Simulation summary

hexagonal WO3 in P6/mmm, Hf substituting for W, 16.7% Hf / DFT-LDA (remark: doubtful: the moment doesn't fit the electron count, so bands are partly filled on this k-mesh) / calculated widest gap near the Fermi level: 0.357 eV / calculated gap between filled and empty levels: 0.000 eV; vs lab value: WO3 (P6/mmm): band gap 2.81 eV (nanostructure, UV-vis diffuse reflectance)
LaY2ScIn4 in R-3m, neutral In-on-Y antisite, 32-atom cell / OFR2 / density of states within about 0.4 eV of the Fermi level: 0.710 states/eV per atom
Cu₂CaSiSe₄ in I222, orthorhombic / DFT (PBEsol) / energy of formation: -0.65 eV/atom
AuNi₄ in C2/m, monoclinic / DFT (PBEsol) (remark: doubtful: it relaxed to a cell whose proportions differ from the given one's by over 8%) / volume: 11.8 Å³/atom
AgCo₄Nb in F4̄3m, cubic, neutral H interstitial, 24 atoms per supercell, pure elements as reference / SevenNet-l3i5 (machine-learned potential) / defect formation energy: -0.02 eV
CaYSe2 in P4/mmm / DFT (PBEsol) / energy of formation: -1.94 eV/atom
AgHf₆Sb₂, (10-10) film, film thickness ~13 Å, plane indexed on the ordered lattice, Zr replacing the outermost Hf atoms / SCAN+rVV10 / work function: 4.04 eV
SnCu₂S₃(010) surface in Imm2, orthorhombic, 11.4 Å thick film / DFT (PBEsol) / work function: 4.76 eV